First-principles data

1. full-Heusler SnHfNi2: revPBE cell volume per atom 15.8 Å3/atom [experiment: volume 15.19 Å³/atom (diffraction)]
2. monoclinic Bi4Pb7Se13 [C2/m]: r2SCAN+rVV10 cell volume per atom 29.1 Å3/atom [experiment: volume 28.43 Å³/atom (100 K, diffraction)]
3. C40 VSi2 [P6422]: OFR2 cell volume per atom 12.5 Å3/atom [experiment: volume 12.82 Å³/atom (diffraction)]
4. tetragonal scheelite VBiO4 [I41/a]: r2SCAN+D4 cell volume per atom 12.6 Å3/atom [experiment: VBiO4 (Pbcn): volume 13.44 Å³/atom (diffraction)]